inverse perovskite Sc<sub>3</sub>AlC / r²SCAN / volume: 18.3 Å^3/atom
Rb2SnO3 (space group Cmc21) / HSE / calculated direct band gap: 3.85 eV
Cu (space group Fm-3m) / r²SCAN / intrinsic resistivity at 300 K: 1.7 μΩ-cm [experimental value: resistivity 1.673 μΩ cm (293 K)]
CsTl<sub>7</sub>(TeO<sub>3</sub>)<sub>4</sub> (space group Pc) / G₀W₀@r²SCAN (with r²SCAN's spin-orbit coupling added) / calculated spin-orbit-corrected G0W0 minimum direct gap: 3.40 eV / calculated ΔE<sub>g</sub> (direct minus fundamental, SOC-corrected G0W0): 0.00 eV
K<sub>2</sub>Al<sub>2</sub>As<sub>2</sub>O<sub>7</sub> (space group P-3m1), gap: G0W0 / the Bethe-Salpeter equation (on r²SCAN's bands) / lowest singlet exciton binding energy from the Bethe–Salpeter equation: 1.445 eV / first bright exciton energy above S<sub>1</sub>: 0.000 meV / E(first non-dark singlet) − E(S<sub>1</sub>): 0.000 meV / first bright exciton's total oscillator strength: 3.98 per nm³ / oscillator strength of the first bright exciton along its strongest polarization direction: 6.0 per nm³ / singlet–triplet energy gap ΔE<sub>ST</sub>: 1076.7 meV
KCu2S2 (space group Pnma) / r²SCAN+rVV10 / lowest of the three principal plasma energies: 1.45 eV / solar absorption efficiency of a flat surface: 64 % / plasmonic FOM (−Re ε/Im ε) at 1064 nm: 1.78 / R(1064 nm): 75 % / luminous transmittance in daylight (10 nm film): 87 % / polarised reflectance contrast ΔR at 1064 nm: 13 points
(NO2)H3F4 (space group P1) / rev-vdW-DF2 / formation energy from the elements: -1.18 eV/atom
Ba<sub>2</sub>Ga<sub>2</sub>I (space group P6<sub>3</sub>/mmc) / r²SCAN+rVV10 / net magnetization: 0.00 μB/atom
UCoC2 (space group Amm2), no spin / r²SCAN / crystallographic density D<sub>x</sub>: 11.40 g cm⁻³ / E<sub>coh</sub> per atom: 6.36 eV/atom / N(E<sub>F</sub>): 2.305 per eV per atom
SrLa2Ta2N6 (space group I4/mmm) / r²SCAN / total (electronic + ionic) dielectric constant: 64.3
perovskite KMgH<sub>3</sub> / the Bethe-Salpeter equation (on r²SCAN's bands) / lowest singlet exciton binding energy from the Bethe–Salpeter equation: 0.747 eV / first bright exciton energy above S<sub>1</sub>: 0.000 meV / E(first non-dark singlet) − E(S<sub>1</sub>): 0.000 meV / first bright exciton's total oscillator strength: 41.23 per nm³ / oscillator strength of the first bright exciton along its strongest polarization direction: 41.2 per nm³ / singlet–triplet energy gap ΔE<sub>ST</sub>: 599.3 meV
Hf(CN<sub>2</sub>)<sub>2</sub> (space group C2/m) / r²SCAN / crystallographic density D<sub>x</sub>: 4.71 g cm⁻³ / E<sub>hull</sub> (compound itself excluded from the hull): 116 meV/atom / E<sub>coh</sub> per atom: 6.36 eV/atom
CaP<sub>2</sub>O<sub>6</sub> (space group P1) / r²SCAN / net magnetization: 0.00 μB/atom
KRhTe<sub>2</sub> (space group P-3m1) / r²SCAN+rVV10 / formation energy from the elements: -0.74 eV/atom
Cu<sub>2</sub>C<sub>6</sub>N<sub>5</sub>H<sub>4</sub>Br (space group Cc) / r²SCAN+rVV10 / volume: 11.2 Å^3/atom [experimental value: volume 11.77 Å³/atom (293 K, diffraction)]
LuAcS<sub>3</sub> (space group Pnma) / GGA-PBEsol / crystallographic density D<sub>x</sub>: 6.74 g cm⁻³
L21 Rh<sub>2</sub>CuSn / linear response in PBEsol / λ: 0.10
CdGeO<sub>3</sub> perovskite (space group Pnma) / Boltzmann equation in r²SCAN / isotropic average of the lattice thermal conductivity tensor at 300 K (Boltzmann transport, r2SCAN meta-GGA): 7.01 W/(m K)
LuPt<sub>2</sub> (space group Imma) / r²SCAN / net magnetization: 0.00 μB/atom
PtCuSb (space group F-43m) / r²SCAN / logarithmic moment ω<sub>log</sub> of the Eliashberg spectral function at the r2SCAN level: 3.2 meV / London magnetic penetration depth of the defect-free crystal from r2SCAN: 41 nm / ξ<sub>0</sub> (clean limit, r2SCAN): 150 nm / superconducting gap variation over the Fermi surface (r2SCAN): 25 % / λ⟨ω²⟩ (r2SCAN): 62 meV²
theta-CuAl2 (space group I4/mcm) / r²SCAN / crystallographic density D<sub>x</sub>: 4.52 g cm⁻³ / E<sub>hull</sub> (compound itself excluded from the hull): 52 meV/atom / E<sub>coh</sub> per atom: 3.85 eV/atom / N(E<sub>F</sub>): 0.32 per eV per atom [experimental value: density 4.36 g/cm³ (θ)]
Sb2TeSe2 (space group R3m) / r²SCAN with independent particles and optB86b-vdW's gap, where absorption reaches 1 per μm / threshold energy hν for an absorption coefficient of 1 per micron: 0.36 eV
Zr6PdSb2 (space group P-62m) / r²SCAN / line resistivity at 8 nm linewidth and 300 K (square cross-section, r2SCAN): 26.2 μΩ-cm
LaCdZn (space group P-6m2) / GGA-PBEsol / crystallographic density D<sub>x</sub>: 7.45 g cm⁻³ / N(E<sub>F</sub>): 0.78 per eV per atom